DFT results

When delafossite CuFeO2 (space group R-3m, #166) is calculated with r2SCAN+U+rVV10 (remark: without scattering by spins), the lattice thermal conductivity along the a axis at 300 K from the Boltzmann transport equation with r2SCAN+U is 18.14 W m-1 K-1, the b-axis κL at 300 K from the phonon BTE with r2SCAN+U is 18.14 W m-1 K-1, the c-axis lattice thermal conductivity at 300 K from the Boltzmann transport equation with r2SCAN+U is 35.01 W m-1 K-1, the r2SCAN+U BTE mean phonon thermal conductivity at 300 K neglecting phonon-isotope scattering is 24.11 W m-1 K-1 and the largest eigenvalue of the κ_lat tensor (r2SCAN+U+vdW, T = 300 K) is 35.01 W m-1 K-1. Experimentally, it has a thermal conductivity of 8.6 W/(m K) (301 K).